Simulation summary

Task: estimate the PBEsol result for scandium nitride (F$\bar{4}$3m) (same cell size and shape as InN) (remark: without LO-TO splitting).
Answer: ω$_{max}$(Γ) 430 1/cm
In the lab, ScN (Fm-3m) shows a highest zone-centre phonon of 340.7 cm⁻¹ (film, spectroscopic ellipsometry).

Task: estimate the PET-OMat-S+D3(BJ) (machine-learned potential) result for Ti$_{2}$Ni$_{2}$GaP (R3m) (remark: without LO-TO splitting).
Answer: ω$_{max}$(Γ) 329 1/cm

Q: What does r2SCAN give for calcium selenate (I4$_{1}$/a) (remark: without LO-TO splitting)?
A: The ω$_{max}$(Γ) is 865 1/cm.

Q: What does optB88-vdW give for SnCuO$_{2}$ (P4mm) (remark: without LO-TO splitting)?
A: The ω$_{max}$(Γ) is 514 1/cm.

Q: What does LDA give for PbZnBiBr (P$\bar{6}$m2) (remark: without LO-TO splitting)?
A: The ω$_{max}$(Γ) is 314 1/cm.

Task: estimate the PBEsol result for AlCd$_{2}$ (I4/mmm) (remark: without LO-TO splitting).
Answer: ω$_{max}$(Γ) 272 1/cm

Task: estimate the PBEsol result for a sheet of SnCdSSe (+0.8% biaxial strain in its plane) (remark: without LO-TO splitting).
Answer: ω$_{max}$(Γ) 274 1/cm

Q: What does PBEsol give for PZO (Amm2) (remark: without LO-TO splitting)?
A: The ω$_{max}$(Γ) is 557 1/cm.